Computed values

According to PBE, HfNb$_2$Zr$_3$C$_3$N$_3$ (P31m, trigonal) has a V/N of 12.0 A^3/atom.
According to PBEsol, the (001) surface of InTaS2Se2 (P21/c) (12.7 Å film) has an electron affinity of 5.57 eV.
According to PBE, ordered AlAs$_{0.6}$Sb$_{0.4}$ (C2, monoclinic) has a formation energy per atom of -0.34 eV/atom.
According to PBE+D3(BJ), TiSnS3Se (Pm) has a formation energy per atom of -0.83 eV/atom.
At the revPBE level, a (010)-oriented surface of FeB-type YNi (Pnma, orthorhombic) (8.1 Å thick layer) shows a DOS near E$_F$ (about ±0.2 eV) of 0.745 states/eV per atom.
At the PBE+D3(BJ) level, the point defect P$_{S}$ (site 1 of 3) in Ta$_2$PdS$_6$ (C2/m, monoclinic) (1 of 18 replaced) shows a lattice parameter a of 11.46 angstrom, a unit-cell parameter b of 3.237 angstrom, a c-axis lattice parameter of 9.913 angstrom, a ⟨d$_{NN}$⟩ (dopant site, 3-fold coordination) of 2.523 angstrom and a change in average atomic volume of -0.542 %.
At the SCAN level, a (11$\bar{2}$0)-oriented surface of Ga$_3$Al$_2$P$_2$As$_3$ (R3m, rhombohedral) (6.0 Å thick layer) shows an electron affinity of 4.91 eV.
At the PET-OMat-S (machine-learned potential) level, a (11$\bar{2}$0)-oriented surface of Si$_3$Ge$_2$Sn (P3m1, trigonal) (H-passivated thin film, t = 4.0 Å) shows a surface energy γ relative to the bulk crystal and gas-phase H$_2$ of 0.136 J/m^2.
At the PET-OMAD-S (machine-learned potential) level, AlIn$_5$P$_3$As$_3$ (Cm, monoclinic) shows a bulk elastic modulus of 61 GPa.
According to PBE, a (001)-oriented surface of fcc palladium (9.8 Å thick layer) has a DOS near E$_F$ (about ±0.2 eV) of 2.192 states/eV per atom.
At the HSE06@PBE level, a 2D form of Mo$_3$S$_4$Se$_2$ (Cm, monoclinic) (2 monolayers) (remark: doubtful) shows an electron affinity of 3.72 eV.
At the HSE06 level, a (110)-oriented surface of rock salt zinc oxide (Fm$\bar{3}$m, cubic) (9.1 Å thick layer) shows an ionization energy of 6.14 eV. Measurements on ZnO (P63mc) find an ionisation energy of 7.82 eV (photothreshold).
According to r2SCAN, a (100)-oriented surface of Au$_4$NI (I$\bar{4}$m2, tetragonal) (14.4 Å thick layer) has an avg. NN distance r$_{NN}$ of 2.205 angstrom, a separation of the film's two opposite outermost atomic planes of 13.73 angstrom and a minimum nearest-neighbour distance of 2.023 angstrom.
At the HSE06 level, the (11-20) surface of KSn2AsBr2 (P-6m2) (8.3 Å film) shows a computed lowest direct band-gap energy E$_{dir}$ of 1.029 eV.
According to PBE, a (100)-oriented surface of D022 niobium trialuminide (3.8 Å thick layer) (remark: doubtful: it includes the strain energy of another functional's geometry) has a surface formation energy of 2.10 J/m^2.
According to PBE, a (110)-oriented surface of rock salt barium telluride (Fm$\bar{3}$m, cubic) (7.5 Å thick layer) has an ionization energy of 3.60 eV. When BaTe (cubic, Fm-3m) is measured, the ionisation energy is 4.8 eV (298 K, photoelectric threshold).
At the r2SCAN level, the point defect B$_{C}$ (site 3 of 3) in Hf$_6$C$_5$ (C2/m, monoclinic) (1 of 15 replaced) shows a substitution energy E$_{sub}$ of 1.39 eV.
At the WC level, the point defect Ti$_{B}$ in w-boron nitride (P6$_3$mc, hexagonal) (1 of 24 replaced) (remark: doubtful) shows a net spin magnetization integrated over the cell of 1 Bohr magnetons.
At the PET-MAD-S 1.6 (machine-learned potential) level, a (010)-oriented surface of Zr$_4$CN (Cmmm, orthorhombic) (7.7 Å thick layer) shows a surface formation energy of 2.16 J/m^2.
At the MACE-MPA-0 (machine-learned potential) level, Ba$_4$Sn$_2$TiRuO$_{12}$ (I4/mmm, tetragonal) shows a polycrystalline shear modulus in the Voigt-Reuss-Hill approximation of 83.03 GPa, an E$_{Hill}$ of 208.3 GPa, a highest phonon frequency at q = 0 for the cell used in the calculation of 718.7 cm⁻¹ and a ΔE$_{mix}$ vs. P4/mmm Ba$_2$SnTiO$_6$ and P4/mmm Ba$_2$SnRuO$_6$ of -12.99 meV atom⁻¹.
According to r2SCAN, the neutral point defect V$_{O}$ (site 3 of 4) in ScInSi$_2$O$_7$ (C2, monoclinic) (33-atom simulation cell) has an average outward relaxation of the first-neighbor shell around the defect of -0.329 angstrom and a maximum host-atom displacement of 0.330 angstrom.
At the vdW-DF-cx level, a slab model of the (111) surface of PdAu$_3$ (~9 Å thick, outermost Au replaced by Fe) shows a DOS spin polarization near E$_F$ of -49.11 % and a largest on-site spin moment of 3.092 Bohr magnetons.
At the HSE06@PBE level, a (010)-oriented surface of SnSi$_2$N$_4$ (P2$_1$/m, monoclinic) (7.6 Å thick layer) shows a computed lowest direct band-gap energy E$_{dir}$ of 1.135 eV.
According to LDA, a (101)-oriented surface of bismuth oxyselenide (I4/mmm, tetragonal) (3.7 Å thick layer) has an ionization energy of 5.46 eV. When Bi2O2Se (I4/mmm) is measured, the ionisation energy is 5.1 eV (n-type, valence band level).
At the PBE level, Tl$_3$AsSe$_2$S (Cm, monoclinic) shows a formation energy per atom of -0.32 eV/atom.
At the HSE06@PBE level, thallium fluoride-I shows a computed lowest direct band-gap energy E$_{dir}$ of 3.854 eV.
At the PBEsol level, a (010)-oriented surface of orthorhombic platinum silicide (Pnma, orthorhombic) (5.4 Å thick layer) shows an avg. NN distance r$_{NN}$ of 2.382 angstrom, a separation of the film's two opposite outermost atomic planes of 3.492 angstrom and a minimum nearest-neighbour distance of 2.366 angstrom.
According to SevenNet-0 (machine-learned potential), La2Sb (I4/mmm) has a V/N of 32.9 A^3/atom. In the lab, it shows a volume of 32.32 Å³/atom (diffraction).
At the PBE level, the (001) surface of PdSi (P213) (9.8 Å film) shows an electron work function of 4.59 eV.
According to LDA, a 2D form of RhAsI (P3m1, trigonal) (2 monolayers) has a DOS near E$_F$ (about ±0.2 eV) of 0.608 states/eV per atom.
At the SevenNet-0+D3(BJ) (machine-learned potential) level, SbI$_3$Cl$_3$F$_5$ (P1, triclinic) (remark: doubtful: the cell and its end members may not have kept one structure) shows a ΔE$_{mix}$ vs. P$\bar{1}$ SbI$_3$Cl$_8$ and P$\bar{1}$ SbI$_3$F$_8$ of 55.96 meV atom⁻¹.
According to PBE, a (110)-oriented surface of NaIn (Pm$\bar{3}$m, cubic) (16.1 Å thick layer) has a surface formation energy of 0.16 J/m^2.